First-principles data

| Crystal | Symmetry | Method | Cell volume per atom [Å³ per atom] | observed |
|---|---|---|---|---|
| rhombohedral Zr4Cd2GaN2 | R3m, No. 160 | DFT-r2SCAN | 17.3 | - |
| Rb14Si4Te3F24 | R3 | DFT-r2SCAN | 23.6 | - |
| cubic PdBe4Zn | F-43m, No. 216 | DFT-r2SCAN | 9.7 | - |
| tetragonal Pt14CuGe | P4/mmm, No. 123 | DFT-r2SCAN | 15.1 | - |
| rhombohedral Co3RuPd2 | R3m, No. 160 | DFT-r2SCAN | 12.8 | - |
| tetragonal K2La4O4Te3 | I4/mmm, No. 139 | DFT-r2SCAN | 25.0 | - |
| Fe5Ge2As2 | P42/m | DFT-r2SCAN | 14.2 | - |
| orthorhombic La2Ni3 | Cmce, No. 64 | DFT-r2SCAN | 18.9 | volume 19.68 Å³/atom (diffraction) |
| hexagonal Zn2Hf5N4 | P63/mmc, No. 194 | DFT-r2SCAN | 13.3 | - |
| cubic Mg4MnRh6P6 | Im-3m, No. 229 | DFT-r2SCAN | 14.8 | - |
| monoclinic SrCaBiTaO6 | P21, No. 4 | DFT-r2SCAN | 14.3 | - |
| orthorhombic MnAl2B | Cmcm, No. 63 | DFT-r2SCAN | 11.8 | - |
| monoclinic CuMg4O5 | C2/m, No. 12 | r²SCAN+U | 9.4 | - |
| triclinic BeAl15Hf7AsO40 | P1, No. 1 | r²SCAN0 | 10.8 | - |
| monoclinic CdFe15TiGe7O32 | Cm, No. 8 | DFT-HSE06 | 10.9 | - |
| tetragonal BaPd2Zn2 | I4/mmm, No. 139 | DFT-r2SCAN | 21.2 | - |